Task: estimate the GGA-PBE result for β-Ga2Se3 (Cc).
Answer: V/N 26.2 Å³ per atom
In experiments on it, the volume is 24.56 Å³/atom (diffraction).

Task: estimate the DFT-LDA result for the Ba-Al compound BaAl<sub>4</sub> (I4/mmm, tetragonal) (under biaxial strain of +1.5% in the (001) plane).
Answer: V/N 22.9 Å³ per atom

Q: What does vdW-DF-cx give for GeSnO<sub>3</sub> (Pm-3m, cubic)?
A: The V/N is 13.0 Å³ per atom.

Task: estimate the GGA-PBE result for SnGeSi<sub>2</sub>Te<sub>8</sub> (P3, trigonal).
Answer: V/N 51.1 Å³ per atom

Q: What does PET-OMat-S (machine-learned potential) give for tetragonal TaRu?
A: The V/N is 16.0 Å³ per atom.
Experiment gives TaRu (P4/mmm) a volume of 15.96 Å³/atom (diffraction).

Task: estimate the SevenNet-l3i5 (machine-learned potential) result for tantalum niobium vanadium oxide (Ta<sub>2</sub>NbVO<sub>10</sub>) (Pm, monoclinic) ([001] axis strained uniaxially by +0.75%).
Answer: V/N 13.9 Å³ per atom

Q: What does GFN1-xTB (tight binding) give for SiSn (P-3m1)?
A: The V/N is 26.4 Å³ per atom.

Q: What does PET-OMat-S (machine-learned potential) give for the Ru-Ni compound RuNi (P2/m, monoclinic)?
A: The V/N is 12.4 Å³ per atom.

Q: What does PET-OMat-S (machine-learned potential) give for the Nb-W compound NbW<sub>4</sub> (R-3m, rhombohedral)?
A: The V/N is 16.5 Å³ per atom.

Q: What does r²SCAN give for lithium fluoride (LiF) (Fm-3m, cubic)?
A: The V/N is 7.9 Å³ per atom.
In the lab, it shows a volume of 8.17 Å³/atom (diffraction).

Q: What does TPSS give for platinum cobalt silicide (Pt<sub>3</sub>CoSi<sub>4</sub>) (P2<sub>1</sub>/m, monoclinic)?
A: The V/N is 14.1 Å³ per atom.

Task: estimate the PET-MAD-S 1.6 (machine-learned potential) result for CsSnI<sub>2</sub>Br perovskite (P4/mmm, tetragonal) ([100] axis strained uniaxially by +1.5%).
Answer: V/N 45.6 Å³ per atom